Computed values

When Zr6Au2Cu [C2/m] is calculated with SevenNet-0 (machine-learned potential), the Voigt–Reuss–Hill shear modulus is 19.30 GPa and the E_VRH is 54.73 GPa.
We ran MACE-MPA-0 (machine-learned potential) on MnFeCo [I4mm, no. 107] and found that its Voigt–Reuss–Hill shear modulus is 66.23 GPa, its E_VRH is 160.8 GPa and its highest zone-center phonon frequency of the computed cell is 190.6 1/cm.
Measurements on GaS (P63/mmc) find a C11 of 157 GPa (β, single crystal, Brillouin scattering), a C12 of 33 GPa (295 K, ultrasound) and a C13 of 14.3 GPa (single crystal). When β-GaS [P63/mmc] is calculated with PBE+D3(BJ), the Voigt–Reuss–Hill shear modulus is 21.39 GPa, the E_VRH is 53.35 GPa, the C11 is 109.9 GPa, the C12 is 29.64 GPa and the C13 is 10.73 GPa.
We ran EAM (force field) on Fe2PtNi [R-3m, no. 166] and found that its Voigt–Reuss–Hill shear modulus is 42.67 GPa, its E_VRH is 117.5 GPa, its C11 is 258.7 GPa, its C12 is 130.2 GPa, its C13 is 96.43 GPa and its C33 is 266.8 GPa.
Experiment gives CdS (P63mc) a shear modulus of 15 GPa (hexagonal, polycrystal, 293 K), a Young's modulus of 45 GPa, a C11 of 84.32 GPa (quoted from Bolef et al.), a C12 of 58.1 GPa (hexagonal, single crystal, constant electric field), a C13 of 51 GPa and a C33 of 93.8 GPa (hexagonal, single crystal, constant electric field). When wurtzite CdS [P63mc] is calculated with PBE+D3(BJ), the Voigt–Reuss–Hill shear modulus is 15.87 GPa, the E_VRH is 43.74 GPa, the C11 is 81.96 GPa, the C12 is 51.82 GPa, the C13 is 44.46 GPa and the C33 is 92.52 GPa.
In experiments on Si (Fd-3m), the shear modulus is 64.1 GPa, the Young's modulus is 169 GPa (along cantilever length), the C11 is 165.7 GPa (single crystal, 293 K, ultrasonic), the C12 is 65.23 GPa (diamond cubic, single crystal), the C44 is 79.6 GPa (single crystal, 298 K, adiabatic) and the Poisson's ratio is 0.22 (298 K). We ran SevenNet-0 (machine-learned potential) on silicon and found that its Voigt–Reuss–Hill shear modulus is 51.13 GPa, its E_VRH is 130.7 GPa, its C11 is 154.7 GPa, its C12 is 69.78 GPa, its C44 is 57.90 GPa and its ν_VRH is 0.278.
We ran EAM (force field) on Ta3Mo2 [Fmmm, no. 69] and found that its Voigt–Reuss–Hill shear modulus is 84.77 GPa, its E_VRH is 225.2 GPa, its ν_VRH is 0.328, its aggregate compressional wave velocity V_P is 4.797 km/s, its speed of sound (shear waves, polycrystal) is 2.426 km/s and its Debye temperature from elastic constants is 315.3 K.
When zirconium germanate [Cmmm, no. 65] is calculated with MACE-MPA-0 (machine-learned potential), the Voigt–Reuss–Hill shear modulus is 96.33 GPa, the E_VRH is 248.4 GPa, the ν_VRH is 0.289, the aggregate compressional wave velocity V_P is 7.707 km/s, the speed of sound (shear waves, polycrystal) is 4.197 km/s and the Debye temperature from elastic constants is 617.0 K.
When wurtzite SiGe [P63mc] is calculated with LDA, the Voigt–Reuss–Hill shear modulus is 58.28 GPa, the E_VRH is 142.6 GPa and the relative energy vs. the P3m1 polymorph is 13.36 meV/atom.
Experiment gives GeO2 (amorphous) a shear modulus of 18 GPa, a Young's modulus of 43 GPa, a Poisson's ratio of 0.192, a longitudinal speed of sound of 3510 m/s, a transverse speed of sound of 2.21 km/s (290 K) and a Debye temperature of 307 K (from elastic constants, sound velocities). When alpha-PbO2-type germanium dioxide is calculated with PET-OMat-S (machine-learned potential), the Voigt–Reuss–Hill shear modulus is 122.9 GPa, the E_VRH is 309.6 GPa, the ν_VRH is 0.259, the aggregate compressional wave velocity V_P is 7.896 km/s, the speed of sound (shear waves, polycrystal) is 4.502 km/s and the Debye temperature from elastic constants is 702.2 K.
We ran PET-MAD-S 1.6 (machine-learned potential) on Ga2AlPAs2 [I-4m2, no. 119] and found that its Voigt–Reuss–Hill shear modulus is 42.58 GPa, its E_VRH is 106.1 GPa, its C11 is 134.9 GPa, its C12 is 22.98 GPa, its C13 is 50.12 GPa and its C33 is 108.9 GPa.
When PbSi3C4 [Pmm2, no. 25] is calculated with PET-MAD-S 1.6 (machine-learned potential), the Voigt–Reuss–Hill shear modulus is 135.5 GPa, the E_VRH is 328.6 GPa, the ν_VRH is 0.212, the aggregate compressional wave velocity V_P is 7.968 km/s, the speed of sound (shear waves, polycrystal) is 4.816 km/s and the Debye temperature from elastic constants is 691.2 K.
In experiments on ZrO2 (P42/nmc), the Young's modulus is 200 GPa (tetragonal (Y-TZP), ceramic, yttria-stabilised). In experiments on ZrO2 (monoclinic, P21/c), the shear modulus is 96.3 GPa (polycrystal, 298 K). We ran r²SCAN on ZrO2 [P42/nmc] and found that its Voigt–Reuss–Hill shear modulus is 74.68 GPa, its E_VRH is 198.5 GPa, its C11 is 380.1 GPa, its C12 is 228.9 GPa and its C13 is 67.12 GPa.
We ran PET-OMat-S (machine-learned potential) on Tl2BiSbTe4 [C2/m, no. 12] and found that its Voigt–Reuss–Hill shear modulus is 12.87 GPa, its E_VRH is 33.36 GPa, its ν_VRH is 0.296, its aggregate compressional wave velocity V_P is 2.479 km/s, its speed of sound (shear waves, polycrystal) is 1.334 km/s and its Debye temperature from elastic constants is 134.4 K.
We ran SevenNet-l3i5 (machine-learned potential) on Pb2SnTiO6 [Fm-3m, no. 225] and found that its Voigt–Reuss–Hill shear modulus is 66.69 GPa, its E_VRH is 175.8 GPa, its C11 is 259.6 GPa, its C12 is 111.5 GPa and its C44 is 62.22 GPa.
When Fe2TeSe [R-3m] is calculated with PET-OMat-S (machine-learned potential), the Voigt–Reuss–Hill shear modulus is 45.50 GPa, the E_VRH is 122.4 GPa, the ν_VRH is 0.345, the aggregate compressional wave velocity V_P is 4.902 km/s, the speed of sound (shear waves, polycrystal) is 2.381 km/s and the Debye temperature from elastic constants is 313.1 K.